Computed values

formula; space group; case; method; remark; result; measured
wurtzite ZnO; P63mc; -2% uniaxial strain along [0001]; PBEsol; without LO-TO splitting; highest-frequency Γ mode without LO–TO splitting 532 cm-1; ZnO (P63mc): highest zone-centre phonon 552 cm⁻¹ (the silent B1 mode, at 10 K, by inelastic neutron scattering, on a single crystal)
ZrNb2CN2; No. 139; -; PET-MAD-S 1.6 (machine-learned potential); -; bulk modulus B0 240 GPa; -
CsCl-type ruthenium monoaluminide; -; at 2.5 GPa; PBEsol; -; "density of states within about 0.2 eV of the Fermi energy 0.766 states/eV per atom; average Fermi velocity 5.745 10⁵ m/s; free-carrier plasma energy averaged over all directions 7.938 eV; ρ0λ averaged over transport directions 5.491 10⁻¹⁶ Ω m²"; -
WAlN2; P3m1; -; TPSS; -; "density of states within about 0.2 eV of the Fermi energy 0.674 states/eV per atom; average Fermi velocity 2.402 10⁵ m/s"; -
CsCl-type TiRe; -; -; PBEsol; -; bulk modulus B0 251 GPa; -
RuTi; No. 221; on the lattice of RuAl; PW91; -; "density of states within about 0.2 eV of the Fermi energy 0.270 states/eV per atom; average Fermi velocity 7.162 10⁵ m/s; shear modulus (VRH average) 129.2 GPa; aggregate Young's modulus Y (VRH) 338.1 GPa; elastic tensor component C11 525.1 GPa; elastic tensor component C12 179.4 GPa"; -
antifluorite dipotassium telluride; -; -; HSE06@PBE; -; computed band gap Eg 2.97 eV; -
Ti2Ag; I4/mmm; -; PBEsol; -; "density of states within about 0.2 eV of the Fermi energy 0.706 states/eV per atom; average Fermi velocity 3.293 10⁵ m/s; free-carrier plasma energy averaged over all directions 3.994 eV; intraband plasma energy for polarisation parallel to the basal plane 3.682 eV; ωp ∥ c 4.554 eV; ρ0λ averaged over transport directions 13.34 10⁻¹⁶ Ω m²"; -
ordered Ga0.5Al0.5N; No. 160; +1% uniaxial strain along [1-100], other dimensions held; PBE; -; "E_strain 1.258 meV/atom; uniaxial stress (tension positive) 3.551 GPa"; -
delafossite silver indium oxide; No. 166; +4.5% biaxial strain in the (0001) plane; PBE; -; volume 16.4 A^3/atom; unstrained AgInO2 (R-3m): volume 14.63 Å³/atom (diffraction)
BAl2N3; P-3m1; -; PBEsol; -; computed band gap Eg 2.87 eV; -
t-zirconium(IV) oxide; -; +1% biaxial strain in the (001) plane; rVV10; -; "E_strain 3.679 meV/atom; mean in-plane stress (negative in compression) 5.103 GPa"; -
PtHg2; No. 123; -; PET-OMAD-S (machine-learned potential); -; "shear modulus (VRH average) 29.04 GPa; aggregate Young's modulus Y (VRH) 79.43 GPa; elastic tensor component C11 155.4 GPa; elastic tensor component C12 39.13 GPa; elastic tensor component C13 87.88 GPa; elastic tensor component C33 191.8 GPa"; -
TiW2CN2; P-6m2; -; HSE06; -; computed band gap Eg 0.00 eV; -
B1 cadmium monoxide; -; at 4 GPa; PBEsol; -; bulk modulus B0 166 GPa; CdO (monteponite, Fm-3m) at ambient pressure: bulk modulus 148 GPa (298 K, isothermal, K' fixed at 4)
Ta2CuAl; No. 123; -; PBEsol; doubtful; "ωp ∥ c 3.199 eV; ρ × λ parallel to the c axis 22.55 10⁻¹⁶ Ω m²"; -
rock-salt NaCl; -; -; SCAN; -; electron effective mass 0.40 mₑ; -
α-aluminium trifluoride; -; -; PBEsol; -; "crystallographic density Dx 3.158 g/cm3; mean NN distance 1.808 Å; cell length a 4.945 Å; lattice parameter c 12.51 Å; avg. NN distance at the Al site (6 neighbors) 1.808 Å"; density 3.1 g/cm³ (trigonal), a = 4.931, c = 12.446 Å (powder X-ray diffraction)
rock-salt lanthanum monosulphide; -; -2.4% biaxial strain in the (001) plane; PBE; -; computed band gap Eg 0.00 eV; unstrained LaS (Fm-3m): band gap 0 eV (a metal, no gap)
NaCl-type strontium monoselenide; -; +1.5% uniaxial strain along [001], other dimensions held; PBE; -; "harmonic average of the effective mass of holes over crystal directions 0.425 mₑ; E_strain 2.002 meV/atom; uniaxial stress (tension positive) 1.312 GPa"; -
half-Heusler YNiSb; -; -1.5% uniaxial strain along [001]; PBEsol; -; volume 20.4 A^3/atom; unstrained YNiSb (F-43m): volume 20.96 Å³/atom (diffraction)
ordered IrGe0.5Si0.5; No. 225; -; PBEsol; -; computed band gap Eg 0.00 eV; -
rock-salt calcium monoselenide; -; at 3 GPa; revPBE+D3(BJ); -; harmonic average of the effective mass of holes over crystal directions 0.381 mₑ; -
fcc Ir; Fm-3m; +3.6% uniaxial strain along [001]; PBEsol+SOC; -; "density of states within about 0.2 eV of the Fermi energy 0.956 states/eV per atom; average Fermi velocity 7.097 10⁵ m/s; E_strain 26.02 meV/atom; uniaxial stress (tension positive) 16.39 GPa"; -
ScTiN2; No. 123; -; PBE; -; "density of states within about 0.4 eV of the Fermi energy 0.289 states/eV per atom; mixing energy relative to TiN and ScN in the Fm-3m structure 20.66 meV/atom"; -
tetragonal rutile tin(IV) oxide; -; -1% biaxial strain in the (001) plane; PBEsol; -; bulk modulus B0 206 GPa; unstrained SnO2 (P42/mnm): bulk modulus 205 GPa
Hg2Ge; No. 225; -; MS2; -; "density of states within about 0.2 eV of the Fermi energy 0.354 states/eV per atom; average Fermi velocity 9.785 10⁵ m/s"; -
CaCN2; R-3m; +4.5% uniaxial strain along [0001]; PBEsol; -; "E_strain 15.52 meV/atom; uniaxial stress (tension positive) 8.152 GPa"; -
silver bismuth ditelluride; No. 166; -; revTPSS; doubtful: it includes the strain energy of another functional's geometry; ΔHf -0.13 eV per atom; -
ordered Ge0.5Si0.5C; No. 160; +1.6% biaxial strain in the (0001) plane; SCAN; -; "harmonic average of the effective mass of holes over crystal directions 0.362 mₑ; E_strain 8.559 meV/atom; mean in-plane stress (negative in compression) 7.750 GPa"; -
fluorite-type nickel disilicide; -; at 8 GPa; r2SCAN; -; electron-phonon resistivity at 300 K 11.0 μΩ-cm; NiSi2 (Fm-3m) at ambient pressure: resistivity 50 μΩ cm
KLiTe; No. 129; at 2 GPa; PET-OMat-S (machine-learned potential); -; volume 27.9 A^3/atom; KLiTe (P4/nmm) at ambient pressure: volume 30.12 Å³/atom (diffraction)